Simulation summary

Within LDA, Pt2In3 in P-3m1, No. 164 (compare: mixture) is found to have a volume V calculated within the local density approximation (LDA) of 19.30 Å³/atom and a LDA-calculated formation enthalpy ΔHf at 0 K of -0.505 eV/atom.
Within LDA, ZrTa6B14 in P6/m, No. 175 (compare: mixture) is found to have a volume V calculated within the local density approximation (LDA) of 8.98 Å³/atom and a LDA-calculated formation enthalpy ΔHf at 0 K of -0.775 eV/atom.
GdPt in Pnma, No. 62 (compare: elements) was studied in LDA, where its volume V calculated within the local density approximation (LDA) equals 21.23 Å³/atom, its LDA-calculated formation enthalpy ΔHf at 0 K equals -1.205 eV/atom and its LDA max. site moment equals 6.93 μB. As measured, it has a volume of 22.25 Å³/atom (diffraction) and a formation enthalpy of -218.6 kJ/mol, or -1.133 eV/atom (powder, direct synthesis calorimetry).